DFT results

## Cs2SnI6 (dicesium tin hexaiodide) (Fm-3m)
HSE06 results
lattice constant a: 11.951 Å
experiment: a = 11.628 Å (cubic vacancy-ordered perovskite, powder XRD)